| crystal | symmetry | system | method | cell volume per atom [Å^3/atom] | observed |
|---|---|---|---|---|---|
| Mo6GaAs (molybdenum gallium arsenide) | Pm-3 | - | DFT (PBE) | 15.2 | - |
| Ca2BiTaO6 (calcium bismuth tantalum oxide) | Pmm2 | - | r2SCAN meta-GGA | 16.4 | - |
| YAlN2 (yttrium aluminum nitride) | P4/mmm | - | PW91 | 12.3 | - |
| Ga5AlAs6 (gallium aluminum arsenide) | C222 | (001) in-plane biaxial strain of +2% | MACE-MPA-0 (machine-learned potential) | 24.0 | - |
| Cs2AuInBr6 | Fm-3m | at 2 GPa | DFT (PBE) | 32.7 | - |
| AuHgPbP2 (gold mercury lead phosphide) | Cm | uniaxial [001] strain of -3.6% | PET-OMat-S (machine-learned potential) | 23.2 | - |
| demicheleite-(Cl) (BiSCl) | Pnma | (001) in-plane biaxial strain of +3% | PET-OMat-S+D3(BJ) (machine-learned potential) | 25.8 | unstrained BiSCl (Pnma): volume 25.79 Å³/atom (diffraction) |
| Co-Cu compound CoCu2 | Fm-3m | - | DFT (PBEsol) | 13.4 | - |